| Crystal | Space group | Case | Method | Remark | Result | experiment |
|---|---|---|---|---|---|---|
| TiCu$_{3}$ | P4/mmm | - | PET-OMAD-S (machine-learned potential) | - | bulk modulus 138 GPa | - |
| WSTe | R3m | at 0.5 GPa | rev-vdW-DF2 | - | change in volume -1.113 % | - |
| CuGeNS | P6$_{3}$mc | - | DFT-r2SCAN | doubtful | mean distance to the nearest neighbour 1.821 Å; mean distance from the Ge site to its first shell of neighbours 1.640 Å | - |
| calcium orthostannate | Pnma | - | TASK | - | computed smallest direct gap 4.178 eV | Ca2SnO4 (Pbam): band gap 5.05 eV |
| Ta$_{2}$Mo | Cmcm | - | MACE-MPA-0 (machine-learned potential) | - | formation energy -0.14 eV/atom | - |
| VPtGe | P2$_{1}$/m | +4.5% biaxial strain in the (100) plane | DFT-r2SCAN | - | computed band gap 0.00 eV | - |
| BeMg$_{3}$SeTe$_{2}$S | Cm | - | PET-OMat-S (machine-learned potential) | - | volume 26.7 Å³/atom | - |
| Y$_{3}$Au$_{2}$ | Cmmm | on the lattice of Y3Cu2 | DFT-PBEsol | - | density of states within about 0.2 eV of the Fermi level 0.975 states/eV per atom; Drude plasma energy (mean over directions) 2.961 eV; resistivity times mean free path, ρλ (mean over directions) 17.27 10⁻¹⁶ Ω m² | - |
| Y4Ti4Pb3Ge | I4mm | - | DFT-HSE06 | - | computed band gap 0.00 eV | - |
| In$_{2}$ZnGeN$_{4}$ | I-4 | - | PET-OMAD-S (machine-learned potential) | - | lowest optical phonon at the zone centre (negative if imaginary) 123.7 cm⁻¹ | - |
| Ir4In4AlB | C2/m | - | DFT-r2SCAN | - | volume 16.8 Å³/atom | - |
| strontium thioaluminate | I422 | -0.8% biaxial strain in the (110) plane | DFT-PBEsol | - | lowest optical phonon at the zone centre (negative if imaginary) 61.17 cm⁻¹; mean electronic relative permittivity 4.885; long-wavelength refractive index (mean over directions) 2.210 | - |
| Ba$_{2}$MgAs$_{2}$ | Cmc2$_{1}$ | - | DFT-PBEsol | - | mean electron effective mass 0.40 m_e | - |
| CuZr$_{2}$Sb$_{3}$ | P-4m2 | - | DFT-PBEsol | - | volume 21.4 Å³/atom | volume 22.51 Å³/atom (diffraction) |
| RuS2 | Pnnm | - | PBEsol+DMFT | - | computed band gap 1.54 eV | RuS2 (Pa-3): band gap 1.38 eV |
| LuTiSbO6 | P312 | on the lattice of LuHfSbO6 | r²SCAN+D3(BJ) | without LO-TO splitting | highest zone-center phonon frequency 651 cm-1 | - |